DFT results

At the LDA level, InGaSb2 (P3m1) shows a cell volume per atom of 31 Å3/atom.

At the GGA-PBE level, orthorhombic RuTiO4 (Cmmm) shows a total magnetic moment per atom of 0.2 μB/atom.

According to GGA-PBE, Na3LiS4 (P-3m1) (-1.2% biaxial strain in the (0001) plane) has an electron effective mass m* of 0.54 m_e.

At the revPBE level, rhombohedral Pd3Cu3Sn2 (R-3m) (P = 4 GPa) shows an electronic DOS in a window of about ±0.2 eV centered on the Fermi energy of 0.299 states/eV per atom.

Measurements on Ag (Fm-3m) find a volume of 17.06 Å³/atom (diffraction). At the GGA-PBEsol level, Ag (Im-3m) shows a cell volume per atom of 17 Å3/atom.

At the GGA-PBE level, orthorhombic tungsten diphosphide (uniaxial [010] strain of -1%) shows a maximum first-shell P–neighbour separation r_max of 2.165 Å and a mean ε_trans of 0.243 %.

According to r²SCAN, cubic lanthanum dialuminide (Fd-3m) (lattice fixed to that of ScAl2) has a lowest ω_opt(Γ) (< 0 if imaginary) of 134.3 cm-1.

According to GGA-PBEsol, Cd3HgS3Se (Pm) has a harmonic mean of the directional hole effective masses of 0.144 m_e, an arithmetic mean of the Voigt and Reuss shear moduli of 16.13 GPa and a VRH Young's modulus of 44.32 GPa.